r2SCAN meta-GGA gives the (001) surface of CrAl4 [I4/m] (10.3 Å film) a DOS within ~0.2 eV of EF of 0.400 states/eV per atom, a near-EF spin polarization of -22.56 % and a largest on-site spin moment of 3.795 μ_B.

optB88-vdW gives Hf6GaP2 [P-62m] a DOS within ~0.2 eV of EF of 0.269 states/eV per atom.

r2SCAN meta-GGA predicts that a (001)-oriented PuB12 surface [Fm-3m] (7.4 Å film) has a DOS within ~0.2 eV of EF of 0.178 states/eV per atom, a near-EF spin polarization of 3.86 % and a largest on-site spin moment of 4.844 μ_B.

BLYP predicts that a (110)-oriented CaRhN surface [P4/mmm] (12.6 Å film) has a DOS within ~0.2 eV of EF of 0.408 states/eV per atom.

r2SCAN meta-GGA predicts that the (11-20) surface of Cr2C [R-3m] (5.5 Å film) has a DOS within ~0.2 eV of EF of 1.086 states/eV per atom.

optB86b-vdW predicts that the (110) surface of HfIr2Zn [Fm-3m] (6.6 Å film) (remark: doubtful) has a DOS within ~0.2 eV of EF of 0.555 states/eV per atom.

HSE06 hybrid DFT gives CaGa2Al2 [P4/nmm] a DOS within ~0.2 eV of EF of 0.165 states/eV per atom.

r2SCAN meta-GGA gives the (110) surface of TiMnRuAl [F-43m] (6.3 Å film) (remark: doubtful) a DOS within ~0.2 eV of EF of 0.678 states/eV per atom, a near-EF spin polarization of 0.44 % and a largest on-site spin moment of 3.673 μ_B.

HSEsol predicts that V2W7 [P-3m1] has a DOS within ~0.2 eV of EF of 0.340 states/eV per atom.

HSE06 hybrid DFT gives the (110) surface of MnCoPtGa [F-43m] (6.3 Å film) a DOS within ~0.2 eV of EF of 0.344 states/eV per atom, a near-EF spin polarization of -4.89 % and a largest on-site spin moment of 4.308 μ_B.

N12-SX gives a nanosheet of ScTe3 [Cmcm] (2 layers) a DOS within ~0.2 eV of EF of 0.172 states/eV per atom.

DFT-LDA predicts that MgNbCo2 [Fm-3m] has a DOS within ~0.2 eV of EF of 0.893 states/eV per atom, a ⟨vF⟩ of 2.442 10⁵ m/s, a near-EF spin polarization of 26.12 % and a largest on-site spin moment of 0.397 μ_B.

r2SCAN meta-GGA predicts that a (110)-oriented Sc4TiIr5 surface [P4/mmm] (6.5 Å film) has a DOS within ~0.2 eV of EF of 0.602 states/eV per atom.

r²SCAN+D3(BJ) gives Mg5Zn [P-6m2] a DOS within ~0.2 eV of EF of 0.353 states/eV per atom.

HSE06 hybrid DFT gives Zr2N2Te [P63/mmc] a DOS within ~0.2 eV of EF of 0.056 states/eV per atom.

DFT-LDA gives the (11-20) surface of IrRhZn4Si2 [P-6m2] (10.1 Å film) a DOS within ~0.2 eV of EF of 0.321 states/eV per atom.

r²SCAN+rVV10 predicts that the (001) surface of Ti3Cu2O [P4132] (5.0 Å film) has a DOS within ~0.2 eV of EF of 0.911 states/eV per atom.

HSE06 hybrid DFT predicts that a (100)-oriented BaPt4Si4 surface [I4/m] (4.2 Å film) (remark: doubtful) has a DOS within ~0.2 eV of EF of 0.318 states/eV per atom.

r2SCAN meta-GGA gives a (100)-oriented MgSc2Au2 surface [P4/mbm] (7.6 Å film) a DOS within ~0.2 eV of EF of 0.768 states/eV per atom.

WC gives a (101)-oriented Nb8Ru surface [I4/mmm] (6.1 Å film) a DOS within ~0.2 eV of EF of 1.171 states/eV per atom.

TASK gives ErPt [Pnma] a DOS within ~0.2 eV of EF of 1.645 states/eV per atom, a near-EF spin polarization of -71.44 % and a largest on-site spin moment of 2.743 μ_B. Experiment gives it an ordered moment of 8.1 μB (polycrystal, for Er, 4.2 K, neutron diffraction).

BLYP predicts that a (100) thin film of LaIrSn3 (about 10 Å thick (on the ordered crystal's own axes), with Cd for the outermost Sn) has a DOS within ~0.2 eV of EF of 0.498 states/eV per atom.

DFT (PBEsol) predicts that a (100)-oriented Ba8Au2P surface [C2/m] (13.2 Å film) has a DOS within ~0.2 eV of EF of 0.938 states/eV per atom.

HSE06 hybrid DFT predicts that ordered In0.5Al0.5Se [I4/mcm] has a DOS within ~0.2 eV of EF of 0.054 states/eV per atom.